| Compound | Symmetry | Case | measured | Theory | Volume per atom [Å³ per atom] |
|---|---|---|---|---|---|
| silicon carbide | #136 | - | SiC (R3m): volume = 10.34 Å³/atom (diffraction) | r2SCAN meta-GGA | 10.8 |
| strontium titanium nitride SrTiN2 | #166 | - | - | DFT (PBEsol) | 12.5 |
| V-Mo compound V3Mo2 | #69 | - | - | HSE06 hybrid DFT | 13.9 |
| MgPbSn2Te4 | P2/m | - | - | r2SCAN meta-GGA | 31.7 |
| CsRbPb2Br6 | Pmn21 | - | - | DFT (PBEsol) | 35.7 |
| rhombohedral Bi | R-3m | -1.5% uniaxial strain along [1-100] | unstrained Bi (R-3m): volume = 35.07 Å³/atom (78 K, diffraction) | DFT-LDA | 33.6 |
| vanadium tetraphosphide | #15 | under biaxial strain of -0.8% in the (100) plane | - | HSE06 hybrid DFT | 15.2 |
| V4MoAl | P4/mmm | at 2 GPa | - | DFT (PBEsol) | 13.5 |
| calcium zinc oxide CaZn3O4 | #160 | - | - | DFT-LDA | 12.7 |
| Ru-Cu-Zn-Sn compound RuCuZnSn | #216 | - | - | HSEsol | 14.5 |
| Al4In2N3As3 | #156 | - | - | MACE-MPA-0 (machine-learned potential) | 18.3 |
| strontium telluride | #194 | pressurized to 1.5 GPa | - | r2SCAN meta-GGA | 36.7 |